Simulation summary

Cu1 Ga1 Ge2 Y2 (space group Pmm2, orthorhombic) by r2SCAN => shear modulus of elasticity 64 GPa, tensile modulus 157 GPa
Ge6 Hf1 Mn6 (space group P6/mmm, hexagonal) by r2SCAN => enthalpy of formation -0.26 eV per atom
Cu1 V2 (space group P2₁/m, monoclinic) by OFR2 => magnetic moment 0.00 μB per atom
half-Heusler NiZnSb by r2SCAN => enthalpy of formation -0.24 eV per atom
B1 N2 Zr4 (space group C2/m, monoclinic), spin-orbit: if heavy by r2SCAN => minimum over directions of the phonon-limited resistivity ρ at room temperature (r2SCAN, with SOC correction if any) 29.81 μΩ cm, r2SCAN electrical resistivity anisotropy ratio (max/min, including any SOC correction) 1.71, r2SCAN Ziman electron-phonon resistivity at 77 K, SOC-corrected where applicable 3.27 μΩ cm, phonon-limited (1/ρ)(dρ/dT) at room temperature 0.444 % per K, r2SCAN Drude scattering time τ of electrons at room temperature, including any SOC correction 12.0 fs, plasma frequency (r2SCAN, with any SOC correction) 3.27 eV
Al3 Ga1 O6 (space group P1̄, triclinic) by r2SCAN+rVV10 => D_calc 4.29 g/cc, E_compound − E_competing phases 18 meV per atom, energy of cohesion 6.18 eV per atom
wurtzite LiBr (space group P6₃mc, hexagonal) by a calculation of effective masses (r2SCAN on HSE06's structure, without spin-orbit coupling) => conduction-band density of states effective mass 0.42 m_0, density of states effective mass of holes mdh 2.52 m_0, average effective mass of holes 2.01 m_0, smallest splitting between the lowest and next conduction bands near the conduction band minimum 1.90 eV, electron effective mass in the lightest direction 0.42 m_0, electron effective mass in the heaviest direction 0.42 m_0
LaCoNiAs2 (space group P4/nmm), (103) surface, no spin by r2SCAN => E_surf 1.18 J m⁻²
Cd1 Mg1 S4 Zn2 (space group I4̄2m, tetragonal) by r2SCAN+rVV10 => magnetic moment 0.00 μB per atom
RbCrV2O7 (space group P2/c) by r2SCAN+U => incompressibility 70 GPa
Ba1 O5 Zr2 (space group Pnma, orthorhombic), (0 1 1) face by r2SCAN => E_surf 0.91 J m⁻²
Ag1 Co1 La2 (space group P2₁/m, monoclinic) by r2SCAN+rVV10 => D_calc 7.30 g/cc, E_compound − E_competing phases 66 meV per atom, energy of cohesion 4.24 eV per atom, DOS at the Fermi level 0.58 per eV per atom
As2 Mg1 Sn2 (space group R3̄m, rhombohedral) by r2SCAN+rVV10 => incompressibility 56 GPa
As1 Be2 Ge2 P3 (space group C2, monoclinic) by HSE06 => κ_lat (a axis, 300 K, HSE06 BTE) 58.69 W m⁻¹ K⁻¹, lattice thermal conductivity along the b axis at room temperature from the Boltzmann transport equation with HSE06 53.24 W m⁻¹ K⁻¹, lattice part of the thermal conductivity parallel to c at room temperature (Boltzmann transport theory, HSE06 hybrid DFT) 54.93 W m⁻¹ K⁻¹, cutoff MFP giving half of the total lattice thermal conductivity at room temperature by the BTE with the HSE06 hybrid functional 506.0 nm, direction-averaged LTC in the isotopically pure limit at room temperature (phonon BTE at the HSE06 level) 62.81 W m⁻¹ K⁻¹, proportion of heat-carrying phonon scattering due to 4-phonon interactions at room temperature (Peierls-Boltzmann equation, HSE06 hybrid functional) 5.0 %
F4 Sn1 (space group I4/mmm, tetragonal) by optB86b-vdW => enthalpy of formation -2.47 eV per atom; vs experiment: formation enthalpy = -1188 kJ/mol (298.15 K)
Ba3 Mg1 O9 Ta2 (space group P6₃/mmc, hexagonal) by HSE06 => average volume per atom 14.3 Å3/atom; vs experiment: Ba3 Mg1 O9 Ta2 (P-3m1): volume = 13.65 Å³/atom (diffraction)
AgTa3O8 (space group P21/c) by r2SCAN => lattice contribution to the thermal conductivity along a at room temperature (Boltzmann transport, r2SCAN functional) 2.25 W m⁻¹ K⁻¹, component of the lattice thermal conductivity tensor along b at room temperature (DFT-r2SCAN, BTE) 3.35 W m⁻¹ K⁻¹, κL along c at room temperature (r2SCAN-BTE) 1.82 W m⁻¹ K⁻¹, phonon mean free path at which the normalized cumulative κL reaches 0.5 (BTE with r2SCAN, T = 300 K) 22.3 nm, directionally averaged lattice thermal conductivity κl at room temperature for a monoisotopic composition (Peierls–Boltzmann equation, r2SCAN) 2.43 W m⁻¹ K⁻¹, four-phonon contribution to the total scattering rate of heat-carrying phonons at room temperature (BTE, r2SCAN) 6.2 %
alpha-CaF₂, temperature: 300 by HSE06 => lattice part of the thermal conductivity parallel to c at room temperature (Boltzmann transport theory, HSE06 hybrid DFT) 8.17 W m⁻¹ K⁻¹; vs experiment: thermal conductivity = 9.7 W/(m K) (fluorite, 300 K)
Ti2Ge (space group P-62m) by phonons alone in r2SCAN, at 300 K => electron mean free path λ at room temperature (r2SCAN) 6.8 nm
Sc2Ni2Zn (space group P4/mbm) by r2SCAN => D_calc 5.74 g/cc, E_compound − E_competing phases 67 meV per atom, energy of cohesion 4.19 eV per atom, DOS at the Fermi level 0.81 per eV per atom
Dy1 Zn5 (space group P6/mmm, hexagonal) by r2SCAN => average volume per atom 16.4 Å3/atom; vs experiment: volume = 17.75 Å³/atom (diffraction)
Al1 As8 In7 (space group F4̄3m, cubic), temperature: 900, bands: hse06, doping: 19 by r2SCAN's bands fitted to HSE06's (with spin-orbit coupling) => HSE06+SOC band gap of the bands used (negative for band overlap) 0.63 eV
Al1 In1 Sb2 (space group P4̄m2, tetragonal) by r2SCAN, harmonic => lowest optical phonon frequency ω_opt(Γ) in r2SCAN (< 0 if imaginary) 55 cm-1, highest zone-centre mode frequency from r²SCAN, neglecting LO–TO splitting 311 cm-1, lowest cell-doubling phonon frequency (r2SCAN, negative if imaginary) 37 cm-1, largest-magnitude imaginary frequency in the r2SCAN phonon spectrum (shown as negative, 0 if none) 0 cm-1, max. phonon freq. (r2SCAN) 319 cm-1, mean vibrational frequency from the r²SCAN functional 156 cm-1
B3 Fe1 Rh6 (space group Cm, monoclinic) by r2SCAN => calculated E_gap 0.00 eV
AgSb3 (space group R-3m) by the bands' velocities (r2SCAN, with PBEsol's spin-orbit correction) => plasma frequency (r2SCAN, with any SOC correction) 7.36 eV
Cu2 Sn1 Te3 (space group Imm2, orthorhombic) by r2SCAN+rVV10 => average volume per atom 28.2 Å3/atom
ottemannite Sn₂S₃ (space group Pnma, orthorhombic), temperature: 600, carriers: electrons, doping: 19 by r2SCAN's bands with HSE06+D3's correction to the gap (with spin-orbit coupling) => calculated band gap in the presence of spin-orbit coupling 1.05 eV; vs experiment: Sn2S3 (Pnma): band gap = 1.1 eV (single crystal, 300 K, indirect, XPS and IPES)
Ba5Zn6 (space group Cmmm) by r2SCAN+rVV10 => min. plasma freq. over all directions 1.67 eV, highest Drude plasma frequency along any direction 3.28 eV, a-axis plasma frequency 3.28 eV, plasma energy along the b direction 1.67 eV, plasma frequency along the c axis 2.24 eV, root-mean-square band velocity at EF 2.86 10⁵ m/s
C2 Si1 Zr4 (space group Cmcm, orthorhombic) by r2SCAN => calculated E_gap 0.00 eV
In2 N1 Y6 (space group Fm3̄m, cubic) by r2SCAN => D_calc 5.62 g/cc, E_compound − E_competing phases 62 meV per atom, energy of cohesion 4.57 eV per atom, DOS at the Fermi level 0.81 per eV per atom
O6 V2 Zr1 (space group Cm, monoclinic) by r2SCAN+U (remark: without LO-TO splitting) => highest-frequency Γ mode without LO–TO splitting 815 cm-1
gahnite (ZnAl₂O₄) by r2SCAN => lattice contribution to the thermal conductivity along a at room temperature (Boltzmann transport, r2SCAN functional) 29.18 W m⁻¹ K⁻¹, component of the lattice thermal conductivity tensor along b at room temperature (DFT-r2SCAN, BTE) 29.18 W m⁻¹ K⁻¹, κL along c at room temperature (r2SCAN-BTE) 29.18 W m⁻¹ K⁻¹, phonon mean free path at which the normalized cumulative κL reaches 0.5 (BTE with r2SCAN, T = 300 K) 108.8 nm, directionally averaged lattice thermal conductivity κl at room temperature for a monoisotopic composition (Peierls–Boltzmann equation, r2SCAN) 30.03 W m⁻¹ K⁻¹, four-phonon contribution to the total scattering rate of heat-carrying phonons at room temperature (BTE, r2SCAN) 2.8 %; vs experiment: thermal conductivity = 27.3 W/(m K) (ceramic, 97.0% dense, xenon flash)